{"compound": "RbCrF₆", "space_group": "No. 148", "method": "DFT (r2SCAN)", "remark": "without LO-TO splitting", "ω_max(Γ) [cm-1]": 661}
{"compound": "ordered Sn₀.₅Ge₀.₅", "space_group": "No. 12", "system": "at 2 GPa", "method": "DFT (r2SCAN)", "unit-cell parameter a [Å]": 14.14, "lattice parameter b [Å]": 4.286, "c lattice constant [Å]": 7.435, "ρ [g cm⁻³]": 5.722, "mean nearest-neighbour distance [Å]": 2.534, "shortest Ge–neighbor distance in the first coordination shell [Å]": 2.443}
{"compound": "SnGe₄Pb₇", "space_group": "No. 156", "method": "AM05+SOC", "volume [Å^3/atom]": 27.5}
{"compound": "SnPtS₃Se", "space_group": "No. 8", "method": "MS-PBEl", "remark": "doubtful: it includes the strain energy of another functional's geometry", "ΔE_f [eV/atom]": -0.32}
{"compound": "ordered PbSbO₂Br₀.₅Cl₀.₅", "space_group": "No. 38", "system": "-1.6% uniaxial strain along [001]", "method": "DFT-PBEsol", "energy relative to the unstrained structure [meV/atom]": 0.692, "uniaxial tensile stress (negative in compression) [GPa]": -0.740}
{"compound": "NiCr", "space_group": "No. 51", "method": "BEEF-vdW", "lowest zone-center optical phonon frequency (negative if imaginary) [cm-1]": 114.5}
{"compound": "Ga₇P₃N₃Sb", "space_group": "No. 160", "method": "DFT (r2SCAN)", "volume [Å^3/atom]": 17.3}
{"compound": "nickel monosilicide", "space_group": "No. 225", "method": "DFT-PBEsol", "average DOS within approximately ±0.2 eV of the Fermi level [states/eV per atom]": 0.571, "mean magnitude of the group velocity on the Fermi surface [10⁵ m/s]": 8.111, "energy relative to the Pnma phase [meV/atom]": 560.3}
{"compound": "Sr₂LaTaSe₆", "space_group": "No. 148", "method": "PET-OMat-S (machine-learned potential)", "incompressibility [GPa]": 48}
{"compound": "Sr₂Au", "space_group": "No. 225", "system": "on the lattice of Sr2Ir", "method": "DFT (r2SCAN)", "mean nearest-neighbour distance [Å]": 3.129, "average distance from the Au site to its 8 nearest neighbors [Å]": 3.129}
{"compound": "LiBO2", "space_group": "I-42d", "method": "PET-MAD-S 1.6 (machine-learned potential)", "volume [Å^3/atom]": 7.1, "measured": "LiBO2 (P21/c): volume = 9.26 Å³/atom (diffraction)"}
{"compound": "MnPd₅", "space_group": "No. 65", "method": "DFT-PBEsol", "net magnetization [μB/atom]": 0.81}
{"compound": "CuSe2", "space_group": "Pnnm", "method": "DFT (r2SCAN)", "average DOS within approximately ±0.2 eV of the Fermi level [states/eV per atom]": 0.466, "polarization-averaged intraband plasma energy [eV]": 4.712, "⟨ρλ⟩ (orientational average) [10⁻¹⁶ Ω m²]": 13.52, "measured": "CuSe2 (phase not stated): plasma energy = 5.4 eV (approximate, free-carrier part with interband transitions removed, reflectivity Drude-oscillator fit)"}
{"compound": "HfPtZn₂", "space_group": "No. 216", "method": "MACE-MPA-0 (machine-learned potential)", "ΔE_f [eV/atom]": -0.57}
{"compound": "Ga₅Al₂P₃Sb₄", "space_group": "No. 160", "system": "-1.5% biaxial strain in the (0001) plane", "method": "DFT-PBEsol", "remark": "without LO-TO splitting", "ω_max(Γ) [cm-1]": 436}
{"compound": "NaBiSSe", "space_group": "No. 160", "method": "mTASK", "calculated band gap [eV]": 2.59}